Simulation summary

SevenNet-0 (machine-learned potential) run on tetragonal Rb3O4F (space group I4/mmm, No. 139) (remark: without LO-TO splitting) finished: top optical phonon = 1156 cm-1
PET-OMat-S (machine-learned potential) run on cubic CrPt7 (space group Fm-3m, No. 225) (remark: without LO-TO splitting) finished: top optical phonon = 192 cm-1
rVV10 run on triclinic C12H4I4O2S4 (space group P-1, No. 2), 1.5 GPa (remark: without LO-TO splitting) finished: top optical phonon = 3156 cm-1
PBEsol run on cubic Pd2Si (space group Fm-3m, No. 225) (remark: without LO-TO splitting) finished: top optical phonon = 326 cm-1
MACE-MPA-0 (machine-learned potential) run on hexagonal TiMoAs (space group P-62m, No. 189) (remark: without LO-TO splitting) finished: top optical phonon = 291 cm-1
PET-OMat-S (machine-learned potential) run on CdMg4S2Se3 (space group I-4m2) (remark: without LO-TO splitting) finished: top optical phonon = 363 cm-1
r²SCAN+D3(BJ) run on cinnabar-type HgSe, 2 GPa (remark: without LO-TO splitting) finished: top optical phonon = 218 cm-1; vs experimental value: HgSe (F-43m) at ambient pressure: highest zone-centre phonon 132 cm⁻¹ (far-infrared reflectivity)
MACE-MPA-0 (machine-learned potential) run on trigonal Pt5Co2SiGe3 (space group P3m1, No. 156) (remark: without LO-TO splitting) finished: top optical phonon = 270 cm-1